{"compound": "Fe3Co", "space_group": "P4/mmm", "method": "LDA (VWN)", "electronic density of states near the Fermi level (within about 0.2 eV) [states/eV per atom]": 0.643, "average vF [10⁵ m/s]": 3.520, "spin polarization near the Fermi level [%]": -4.02, "largest local magnetic moment (spin contribution) [μ_B]": 2.574}
{"compound": "trigonal WHf2SiC4", "space_group": "#156", "system": "pressurized to 2 GPa", "method": "GGA-PBEsol", "mean atomic volume [Å3/atom]": 13.4}
{"compound": "NiCu2Al", "space_group": "F-43m", "system": "at 1.5 GPa", "method": "GGA-PBE", "electronic density of states near the Fermi level (within about 0.2 eV) [states/eV per atom]": 0.396, "average vF [10⁵ m/s]": 8.141}
{"compound": "InCuSn2", "space_group": "Pmma", "method": "SevenNet-l3i5 (machine-learned potential)", "mean atomic volume [Å3/atom]": 24.9}
{"compound": "wurtzite GaN", "space_group": "P63mc", "system": "+0.75% biaxial strain in the (0001) plane", "experiment": "unstrained GaN (hexagonal, P63mc): a = 3.189, c = 5.185 Å, density 6.1 g/cm³ (293 K)", "method": "GGA-PBE", "a [Å]": 3.243, "unit-cell edge length c [Å]": 5.226, "theoretical density [g cm⁻³]": 5.844, "mean nearest-neighbour distance [Å]": 1.977, "shortest Ga–neighbor distance in the first coordination shell [Å]": 1.977, "longest Ga–neighbour distance in the first coordination sphere [Å]": 1.977}
{"compound": "rhombohedral BiNaTe2", "space_group": "#166", "method": "GGA-PBEsol", "mean atomic volume [Å3/atom]": 32.1}
{"compound": "monoclinic Zn3MgS2Se2", "space_group": "#6", "system": "strained +3.6% in shear between [001] and [100]", "method": "GGA-PBE", "elastic strain energy [meV per atom]": 1.987, "σ_shear [GPa]": 0.783}
{"compound": "hexagonal RuNbB", "space_group": "#189", "method": "GGA-PBEsol", "formation energy from the elements [eV atom⁻¹]": -0.57}
{"compound": "cubic GaAg", "space_group": "#221", "method": "WC", "remark": "without LO-TO splitting", "ω_max(Γ) [1/cm]": 120}
{"compound": "lambda-Ta2O5", "system": "pressurized to 10 GPa", "experiment": "Ta2O5 (Amm2) at ambient pressure: band gap 4.0 eV (powder, diffuse reflectance)", "method": "GGA-PBE", "calculated Eg^dir [eV]": 2.288}
{"compound": "trigonal Ga5InAs6", "space_group": "#156", "system": "[0001] axis strained uniaxially by -2%", "method": "PBEsol0", "calculated Eg^dir [eV]": 1.552}
{"compound": "orthorhombic Ti2PbCaO6", "space_group": "#25", "system": "pressurized to 2.5 GPa", "method": "LDA", "calculated Eg^dir [eV]": 2.723}
{"compound": "ScInN2", "space_group": "P4/mmm", "system": "-1.5% uniaxial strain along [001]", "method": "PET-OMat-S+D3(BJ) (machine-learned potential)", "elastic strain energy [meV per atom]": 2.198, "uniaxial stress (tension positive) [GPa]": -3.932}
{"compound": "tetragonal PbHg2P2", "space_group": "#115", "system": "pressurized to 6 GPa", "method": "LAK", "calculated E_gap [eV]": 0.00}
{"compound": "tetragonal NbGaSn2O6", "space_group": "#123", "method": "GGA-PBE", "remark": "doubtful", "electron effective mass [m₀]": 0.42}
{"compound": "Mo2Sn3S10", "space_group": "C2/m", "system": "+2.4% uniaxial strain along [010]", "method": "rev-vdW-DF2", "longest Sn–neighbour distance in the first coordination sphere [Å]": 2.609, "average strain perpendicular to the loading direction [%]": -0.942}